1. La3YPtCu3 (space group Pmm2): DFT-PBEsol atomic volume 23.2 A^3/atom
2. BaSrFe$_2$Rh$_2$P$_4$ (space group C222, #21): DFT-PBEsol atomic volume 17.7 A^3/atom
3. CsSnBi (space group Cmc21): DFT-r2SCAN atomic volume 44.1 A^3/atom
4. Ba$_5$SrS$_4$O$_2$ (space group C2/m, #12): DFT-r2SCAN atomic volume 28.3 A^3/atom
5. CaAg2Ge2 (space group I4/mmm): DFT-PBEsol atomic volume 19.9 A^3/atom [experiment: volume = 20.49 Å³/atom (diffraction)]
6. Bi$_2$Te$_2$Se (space group Cm, #8): optB86b-vdW atomic volume 33.2 A^3/atom
7. In$_3$S$_4$ (space group Cmmm, #65): DFT-PBEsol atomic volume 22.2 A^3/atom [experiment: In3S4 (Fd-3m): volume = 22.02 Å³/atom (diffraction)]
8. AgAlSiTe$_2$Se$_2$ (space group C2, #5): DFT-PBEsol atomic volume 26.8 A^3/atom
9. Na$_2$CdSnSe$_4$ (space group I$\bar{4}$2m, #121): DFT-HSE06 atomic volume 25.7 A^3/atom
10. TaPt$_2$Se$_2$S$_3$Te (space group Cm, #8): rev-vdW-DF2 atomic volume 21.2 A^3/atom
11. ordered Ta$_{0.75}$Nb$_{0.25}$Ir$_2$ (space group P1, #1): PET-OMat-S (machine-learned potential) atomic volume 15.6 A^3/atom
12. Li$_2$Y$_2$IBr$_7$ (space group Cm, #8): PET-MAD-S 1.6+D3(BJ) (machine-learned potential) atomic volume 30.1 A^3/atom
13. Ag$_5$Cu$_2$ (space group C2/m, #12): PET-OMat-S (machine-learned potential) atomic volume 16.2 A^3/atom
14. VPd (space group P4/nmm): DFT-PBEsol atomic volume 13.8 A^3/atom
15. discandium trisulfide (Sc$_2$S$_3$) (space group C2/c, #15): r²SCAN+D3(BJ) atomic volume 20.8 A^3/atom
16. Sc$_6$Ga$_2$O (space group Fm$\bar{3}$m, #225): DFT-HSE06 atomic volume 18.7 A^3/atom
17. Fe$_3$Co$_3$Pt$_2$Ni$_2$ (space group P4mm, #99): EAM (force field) (remark: doubtful: it relaxed to a cell whose proportions differ from the given one's by over 8%) atomic volume 11.6 A^3/atom
18. ScNiGa$_2$ (space group Cmcm, #63): r²SCAN+rVV10 atomic volume 15.1 A^3/atom [experiment: volume = 15.59 Å³/atom (diffraction)]
19. ordered Cd$_{0.5}$Hg$_{0.5}$S (space group Pmc2$_1$, #26): PET-OMat-S (machine-learned potential) atomic volume 26.6 A^3/atom
20. L12 Ni$_3$Ge: MACE-MPA-0 (machine-learned potential) atomic volume 11.4 A^3/atom
21. Cd$_2$ZnSeTe$_2$ (space group Cm, #8): DFT-PBEsol atomic volume 29.7 A^3/atom
22. AcTlSe$_2$ (space group R$\bar{3}$m, #166): DFT-HSE06 atomic volume 34.7 A^3/atom
23. BaHOBr (space group Pnma): SevenNet-l3i5 (machine-learned potential) atomic volume 22.9 A^3/atom
24. Cd$_2$ZnWO$_6$ (space group P2$_1$/c, #14): DFT-HSE06 atomic volume 11.5 A^3/atom
25. RhNbO4 (space group P2/c): MACE-MPA-0 (machine-learned potential) atomic volume 11.6 A^3/atom
26. Cu$_3$Ag$_3$Al$_2$ (space group Pmm2, #25): DFT-r2SCAN atomic volume 14.4 A^3/atom
27. RbCO (space group Fmmm): DFT-HSE06 atomic volume 19.0 A^3/atom
28. Ta$_3$WC$_4$ (space group C2/m, #12): DFT-r2SCAN atomic volume 10.9 A^3/atom
29. SrNiSi$_2$ (space group R$\bar{3}$m, #166): DFT-PBEsol atomic volume 18.5 A^3/atom
30. magnesium monosulfide (MgS) (space group P4$_2$/mnm, #136): PET-MAD-S 1.6+D3(BJ) (machine-learned potential) atomic volume 23.3 A^3/atom [experiment: MgS (Fm-3m): volume = 17.61 Å³/atom (diffraction)]
31. Sc$_6$Se$_2$TeS$_3$ (space group C2, #5): DFT-r2SCAN atomic volume 20.0 A^3/atom
32. Zn2SnSiP4 (space group C2): DFT-PBEsol atomic volume 20.5 A^3/atom